Computed values

| Formula | Space group | experiment | Method | Remark | Net moment [μB per atom] |
|---|---|---|---|---|---|
| KIn5S8 | #12 | - | r²SCAN+rVV10 | - | 0.0 |
| CuFeIrS4 | #74 | - | r2SCAN meta-GGA | - | 0.0 |
| AgNO3 | #161 | - | r2SCAN meta-GGA | - | 0.0 |
| V3Mo | Fm-3m | - | r2SCAN meta-GGA | - | 0.0 |
| BaPd3Sb2 | C2/m | - | r²SCAN+rVV10 | - | 0.0 |
| Nb4CrSi3 | #140 | - | r2SCAN meta-GGA | - | 0.0 |
| Cs3TaO4 | #62 | - | HSE06 hybrid DFT | - | 0.0 |
| NiPdSi2 | P21/m | - | r2SCAN meta-GGA | - | 0.0 |
| BiCo2O6 | P42/mnm | - | HSE06 hybrid DFT | the magnetic order is undecided | 0.3 |
| Pd8Au2Ge | #12 | - | r2SCAN meta-GGA | - | 0.0 |
| BaSrCaP2 | #36 | - | r²SCAN+rVV10 | - | 0.0 |
| Er5HgTl3 | P63/mcm | - | r2SCAN meta-GGA | 4f moments left out | 0.0 |
| NaCrSe2 | #166 | saturation moment per atom = 0.75 μB (single crystal, in a saturating field, 2 K, SQUID magnetometry) | r2SCAN meta-GGA | the magnetic order is undecided | 0.8 |
| tetragonal BiOCl | P4/nmm | - | rev-vdW-DF2 | - | 0.0 |
| Ba2Sr2CaTi5O15 | #6 | - | HSE06 hybrid DFT | - | 0.0 |
| Sr2Ga | #62 | - | GGA-PBEsol | - | 0.0 |